DFT results

When ZrNbF6 (space group Fm-3m) is calculated with r2SCAN, the average volume per atom is 18.0 Å^3/atom.

When CSe2TaV (space group P3m1, #156) is calculated with HSE06+D3(BJ), the bulk modulus B0 is 98 GPa.

When As2CaLaPt2 (space group P-3m1, #164) is calculated with PBEsol, the average volume per atom is 21.4 Å^3/atom.

When BrTeTl3 (space group C2/m, #12) (ε_biax = +3% in the (100) plane) is calculated with WC, the strain energy is 2.810 meV atom⁻¹ and the avg. in-plane stress (+ = tension) is 0.362 GPa.

When Cd5HgS4Te2 (space group P3m1, #156) is calculated with PET-OMat-S (machine-learned potential), the frequency of the lowest Γ-point optical mode (negative values denote imaginary frequencies) is 19.81 cm-1.

We ran r2SCAN on Ge2Mo2TaZr (space group P4mm, #99) and found that its formation energy is -0.36 eV atom⁻¹.

We ran HSE06 on SnSi3 (space group Pmmn) and found that its calculated E_gap is 0.82 eV.

We ran PBEsol+DMFT on Nb3Ru (space group Fm-3m, #225) (under 15 GPa) and found that its max. long-lived d moment (PM state) is 0.082 Bohr magnetons, its maximum instantaneous local moment of a d shell is 1.717 Bohr magnetons and its mass enhancement factor is 1.104.

When AlC2W2Zr3 (space group P3m1, #156) is calculated with r2SCAN, the calculated E_gap is 0.00 eV.

We ran r2SCAN+D3(BJ) on BaScGeF (space group P4/nmm) (remark: without LO-TO splitting) and found that its ω_max(Γ) is 257 cm-1.

We ran MACE-MPA-0 (machine-learned potential) on Be2STe3Zn2 (space group P-4m2, #115) and found that its GH is 23.92 GPa, its isotropic Young's modulus in the Voigt–Reuss–Hill (VRH) scheme is 62.89 GPa, its elastic tensor component C11 is 92.25 GPa, its elastic tensor component C12 is 24.49 GPa, its elastic tensor component C13 is 46.99 GPa and its elastic tensor component C33 is 91.50 GPa.

When AlGa2PSb2 (space group I-4m2) is calculated with LDA, the direction-averaged hole mass mh (harmonic mean) is 0.093 mₑ, the GH is 37.62 GPa, the isotropic Young's modulus in the Voigt–Reuss–Hill (VRH) scheme is 94.38 GPa, the elastic tensor component C11 is 120.4 GPa and the elastic tensor component C12 is 24.63 GPa.

When YZrLi2 (space group Fm-3m) is calculated with AM05, the calculated E_gap is 0.00 eV.

When CHf3N2 (space group I4/mmm, #139) is calculated with PET-OMAD-S (machine-learned potential), the average volume per atom is 11.7 Å^3/atom.

We ran optPBE-vdW on NaAlPH (space group P63mc) and found that its calculated E_gap is 2.49 eV.

We ran HLE16 on AsAtS (space group P2_1/m, #11) and found that its conduction-band effective mass is 0.29 mₑ.

When Al3NbRu4 (space group Pmmm, #47) is calculated with MS1, the formation energy is -0.72 eV atom⁻¹.

We ran r2SCAN+D3(BJ) on Ba2BrInO3 (space group P4/nmm, #129) (ε_biax = -1% in the (001) plane) and found that its average volume per atom is 19.7 Å^3/atom.

When Hf2N2S (space group P-3m1) is calculated with PET-MAD-S 1.6 (machine-learned potential), the average volume per atom is 14.2 Å^3/atom.

We ran PBEsol on LiCaRuGa3 (space group R3m) (-1.5% biaxial strain in the (0001) plane) (remark: doubtful: two programs disagree under PBEsol) and found that its strain energy is 3.629 meV atom⁻¹.

When Al4CuMo (space group R-3m, #166) is calculated with PBEsol, the frequency of the lowest Γ-point optical mode (negative values denote imaginary frequencies) is 146.4 cm-1.

We ran HSE06 on cubic spinel GeO4Zn2 and found that its calculated E_gap is 3.47 eV. Experiment gives GeO4Zn2 (R-3) a band gap of 4.4 eV (powder, diffuse reflectance).

We ran GAM on CoH6Y (space group R-3m, #166) and found that its direction-averaged hole mass mh (harmonic mean) is 0.370 mₑ, its GH is 42.29 GPa, its isotropic Young's modulus in the Voigt–Reuss–Hill (VRH) scheme is 105.7 GPa, its elastic tensor component C11 is 155.7 GPa and its elastic tensor component C12 is 43.58 GPa.

When SSeTe2Ti2 (space group Pm, #6) is calculated with rVV10, the frequency of the lowest Γ-point optical mode (negative values denote imaginary frequencies) is 84.19 cm-1.